Computed values

LAK run on Mn3WO6 (R3) finished: net magnetic moment μ = 0.50 μ_B/atom
PBE run on Hf2TcFe3 (P63/mmc) finished: net magnetic moment μ = 0.00 μ_B/atom
MACE-MPA-0 (machine-learned potential) run on Mn3Ru3In2C2 (Pmmm) (remark: not the ground state) finished: formation energy from the elements = -0.01 eV atom⁻¹
LDA run on MgSiO3 (Pbcn), +1.2% biaxial strain in the (001) plane finished: average volume per atom = 10.7 Å^3/atom [experiment: unstrained MgSiO3 (Pbcn): volume 10.76 Å³/atom (298 K, diffraction)]
LDA run on HfNbCN (R3m), -3% uniaxial strain along [1-100] finished: D(E) averaged from about 0.2 eV below to about 0.2 eV above E_F = 0.309 states/eV per atom, mean Fermi velocity ⟨v_F⟩ = 6.941 10⁵ m/s, E(ε) − E(0) = 15.01 meV per atom, σ (uniaxial, tension positive) = -14.28 GPa
RPBE run on Zr2CN (R-3m), biaxially strained by +1% in the (0001) plane finished: D(E) averaged from about 0.2 eV below to about 0.2 eV above E_F = 0.265 states/eV per atom, mean Fermi velocity ⟨v_F⟩ = 7.876 10⁵ m/s, E(ε) − E(0) = 3.967 meV per atom, average in-plane stress (tensile positive) = 4.745 GPa
HSE06@PBE run on BaZnF4 (Cmc21), uniaxial [100] strain of +1%, laterally clamped finished: theoretical E_g (direct) = 7.104 eV
PBEsol run on CsCl-type RbBr (Pm-3m), +2.25% uniaxial strain parallel to [110] finished: average volume per atom = 34.1 Å^3/atom [experiment: unstrained RbBr (Fm-3m): volume 40.65 Å³/atom (diffraction)]
PBE run on MgCdSSe (R3m) finished: average volume per atom = 20.9 Å^3/atom
PBEsol run on cubic LuH2 (remark: without LO-TO splitting) finished: maximum zone-center phonon frequency (no LO-TO splitting) = 1206 1/cm [experiment: highest zone-centre phonon 1200 cm⁻¹ (powder, Raman spectroscopy)]
PET-OMat-S (machine-learned potential) run on In7AlAs6Sb2 (Pm) finished: formation energy from the elements = -0.20 eV atom⁻¹
PBEsol run on CaZn2Sb2 (P-3m1), P = 1 GPa finished: average volume per atom = 24.3 Å^3/atom [experiment: CaZn2Sb2 (P-3m1) at ambient pressure: volume 25.50 Å³/atom (diffraction)]
PBE run on Gd2CuO4 (I4/mmm), biaxially strained by +3% in the (001) plane finished: maximum atom-resolved spin moment = 6.771 μB, E(ε) − E(0) = 26.04 meV per atom, average in-plane stress (tensile positive) = 10.42 GPa
HSE06 run on AlPO4 (I-42m) finished: theoretical E_g (direct) = 7.697 eV
LDA run on Li8WO6 (R-3) finished: theoretical electronic band gap = 0.00 eV
PBEsol run on Nb2VN3 (C2/m), biaxially strained by +2% in the (001) plane finished: average volume per atom = 10.0 Å^3/atom